With DFT-r2SCAN, we obtain for ordered Ba₀.₂₅Ca₀.₇₅Se in P6₃/mmc a volume per atom of 28.4 Å3/atom.

With DFT-PBEsol, we obtain for half-Heusler VFeSb (under uniaxial strain of +1.5% in the [001] direction) a min. optical phonon freq. at Γ (imag. as negative) of 205.6 cm-1, an average lattice thermal conductivity at 300 K of 22.19 W/mK, a phonon thermal conductivity perpendicular to the c-axis at 300 K of 22.48 W/mK, a c-axis component of the lattice thermal conductivity tensor at 300 K of 21.62 W/mK and an average κL at 300 K (isotopically pure) of 22.39 W/mK. Experimentally, unstrained VFeSb (F-43m) has a thermal conductivity of 13 W/(m K) (300 K).

Calculations on Cd5S3SeTe in Imm2 with DFT (LDA) yield a volume per atom of 26.4 Å3/atom.

Calculations on Ba3Se2Te in P-3m1 with PET-OMat-S+D3(BJ) (machine-learned potential) yield an elastic stiffness c44 of 29.58 GPa, a Voigt-Reuss-Hill Poisson ratio ν_VRH of 0.262, a polycrystalline P-wave velocity of 3.511 km/s, an aggregate shear-wave velocity VS of 1.994 km/s and a θD from the mean sound velocity of 196.0 K.